When monoclinic Na2Zn3Se4O12 (space group C2/c, #15) (structure relaxed at the r²SCAN level) is calculated with G0W0 from r²SCAN, plus r²SCAN's shift by spin-orbit coupling, the calculated smallest direct gap is 6.44 eV.
When zircon lutetium orthovanadate is calculated with r²SCAN+rVV10 (remark: the highest of several in any direction), the ω_LO(Γ) is 978 cm⁻¹.
When triclinic BaPdI4O12 (space group P1, #1) is calculated with PBE0, the unit-cell edge length a is 5.957 angstrom, the unit-cell parameter b is 7.438 angstrom, the lattice parameter c is 8.142 angstrom, the interaxial angle alpha is 105.16 degrees, the lattice angle β is 95.08 degrees and the angle between the a and b axes is 112.54 degrees.
When rock-salt RbBr (space group Fm-3m) is calculated with vdW-DF2, the modulus of elasticity in shear (isotropic) is 7.12 GPa, the Young's modulus of a randomly oriented polycrystal is 18.3 GPa, the isotropic Poisson's ratio is 0.288, the C11 is 36.1 GPa, the C12 is 3.5 GPa and the C13 is 3.5 GPa. Experimentally, RbBr (Fm-3m) has a shear modulus of 6.46 GPa (rock salt, single crystal, 300 K, Hill average of measured single-crystal constants, ultrasonic pulse), a Young's modulus of 16.71 GPa (NaCl structure, polycrystal, 298 K, Voigt-Reuss-Hill average of single-crystal constants, from single-crystal elastic constants), a Poisson's ratio of 0.29 (polycrystal, 298 K), a C11 of 31.57 GPa (NaCl structure, single crystal, 298 K, adiabatic, ultrasonic) and a C12 of 4.8 GPa (single crystal).
When 3C-SiC (space group F-43m) is calculated with vdW-DF3-opt2 (remark: without LO-TO splitting), the ω_max(Γ) is 781 cm⁻¹. Experimentally, it has a highest zone-centre phonon of 797.5 cm⁻¹ (3C (zinc blende), 292 K, FTIR reflectance).
When chalcopyrite copper indium sulfide is calculated with vdW-DF3-opt2, the ΔH_f is -0.5 eV atom⁻¹. In the lab, CuInS2 (I-42d) shows a formation enthalpy of -221.7 kJ/mol.
We ran BLYP on heazlewoodite (trinickel disulfide) and found that its ΔH_f is -0.3 eV atom⁻¹. Measurements on it find a formation enthalpy of -48.5 kcal/mol (heazlewoodite).
We ran r²SCAN+D3 on benitoite-type TiBaSi3O9 and found that its ΔH_f is -3.2 eV atom⁻¹.
We ran LAK on corundum (aluminum oxide) and found that its volume per atom is 9 Å3/atom. In the lab, it shows a volume of 8.50 Å³/atom (diffraction).
When strontianite (SrCO3) (space group Pnma) is calculated with r²SCANh, the calculated E_g is 6.2 eV.
We ran B3LYP on α-Ti (space group P63/mmc) and found that its volume per atom is 17 Å3/atom. In the lab, it shows a volume of 17.66 Å³/atom (diffraction).
We ran PBEsol on xenotime yttrium phosphate (space group I4_1/amd, #141) and found that its maximum Gamma-point phonon wavenumber with the LO-TO correction is 1159 cm⁻¹.
When CdO (space group Fm-3m) is calculated with B3LYP (remark: without LO-TO splitting), the ω_max(Γ) is 227 cm⁻¹. As measured, CdO (Fm-3m) has a highest zone-centre phonon of 262 cm⁻¹ (rocksalt, infrared measurements).
We ran r²SCAN+rVV10 on orthorhombic cesium chromate (space group Pnma, #62) and found that its volume per atom is 21 Å3/atom. Measurements on it find a volume of 20.71 Å³/atom (diffraction).
We ran r²SCAN+rVV10 on PtAs2 (space group Pa-3) and found that its bulk modulus B_0 is 159 GPa. Experimentally, it has a bulk modulus of 224 GPa (cubic pyrite, powder, synchrotron X-ray diffraction in diamond anvil cell).
We ran BLYP on hexagonal Cs2W3O12Te (space group P6_3, #173) and found that its static relative permittivity is 22.
We ran r²SCANh on MnB4 (space group P21/c) (remark: in its own antiferromagnetic order) and found that its net magnetic moment μ is 0.0 Bohr magnetons per atom.
We ran HSEsol on orthorhombic bismuth zinc oxyborate (space group Pba2, #32) and found that its modulus of elasticity in shear (isotropic) is 52.2 GPa, its Young's modulus of a randomly oriented polycrystal is 135 GPa, its isotropic Poisson's ratio is 0.290, its C11 is 181 GPa, its C12 is 66.5 GPa and its C13 is 73.4 GPa.
We ran rev-vdW-DF2 on zircon-type cerium vanadate and found that its ΔH_f is -3.1 eV atom⁻¹.
When HgCr2S4 (space group Fd-3m) is calculated with SCAN, the ΔH_f is -0.9 eV atom⁻¹.
We ran DD-RSH-CAM with spin-orbit coupling on monoclinic SnGa4S7 (space group Pc, #7) (structure relaxed at the r²SCAN level) and found that its calculated E_g is 3.8 eV. Experiment gives it a band gap of 3.1 eV (monoclinic).
When wurtzite copper hydride is calculated with revPBE, the unit-cell edge length a is 2.885 angstrom and the lattice parameter c is 4.613 angstrom. Experiment gives it a = 2.9, c = 4.62 Å (wurtzite (B4)).
We ran vdW-DF3-opt2 on Sn4As3 (space group R-3m) and found that its ΔH_f is -0.1 eV atom⁻¹.
When AlB2-type TaB2 (space group P6/mmm) is calculated with PET-MAD, Reuss's bound at 300 K, on a structure that the potential relaxed and DFT didn't, the bulk modulus B_0 is 243 GPa. When it is measured, the bulk modulus is 336.3 GPa (AlB2-type hexagonal, powder, equation of state from high-pressure X-ray diffraction).